Simulation summary

formula & symmetry & functional & heat of formation [eV per atom] & experiment \\
\hline
AsCr & P6$_3$/mmc & r2SCAN & -0.4 & - \\
Ag$_2$O$_2$Pb & C2/c & HSE06 & -0.5 & - \\
Ag$_6$Al$_4$Ge$_2$O$_{12}$Sr & C2/m & r2SCAN & -2.1 & - \\
Ti3O5 & Cc & r2SCAN+U & -3.2 & Ti3O5 (C2/m): formation enthalpy = -2457.2 kJ/mol, or -3.1834 eV/atom (298 K) \\
ordered Bi$_2$Se$_{2.5}$S$_{0.5}$ & C2/m & r2SCAN+rVV10 & -0.4 & - \\
LiCu3Bi8Te2 & R3m & r2SCAN+rVV10 & -0.1 & - \\
C$_{10}$MgSi$_{10}$ & R3m & HSE06 & -0.2 & - \\
CoGeY & P4/nmm & r2SCAN & -0.7 & - \\
OSc & Pmmn & r2SCAN & -3.1 & - \\
Ga$_3$In$_2$O$_9$Sm & P6$_3$cm & r2SCAN & -2.3 & - \\
stibioclaudetite (AsO$_3$Sb) & - & r2SCAN+D4 & -1.4 & - \\
BiPPb$_2$Sn$_2$Te$_4$ & Cm & r2SCAN & -0.3 & - \\
Cs2HgZn2SnTe6 & C2/c & r2SCAN+rVV10 & -0.7 & - \\
AgBa$_3$HgKSb$_2$ & Pmm2 & r2SCAN & -0.8 & - \\
GeNi$_5$O$_8$ & R$\bar{3}$m & r2SCAN+U & -1.2 & - \\
InSe$_6$Y$_3$ & Cmc2$_1$ & r2SCAN+rVV10 & -1.8 & - \\
LaN & I4mm & r2SCAN & -1.5 & LaN (Fm-3m): formation enthalpy = -303.3 kJ/mol (298 K, Barin thermochemical tables) \\
RaZrS3 & Pnma & r2SCAN+rVV10 & -2.1 & - \\
CaO$_2$V & R$\bar{3}$m & r2SCAN+U & -2.7 & - \\
MgPt$_2$Y & P4/mmm & r2SCAN & -1.1 & - \\
AlNOZn & P4$_1$2$_1$2 & r2SCANh & -1.5 & - \\
Ge$_3$S$_8$Se$_3$W$_4$ & P3 & r2SCAN+D4 & -0.7 & - \\
CsCl-type HfRu & - & r2SCAN & -0.9 & formation enthalpy = -183.6 kJ/mol (calorimetry) \\
O$_8$Ti$_3$Zn$_2$ & C2/m & r2SCANh & -2.8 & - \\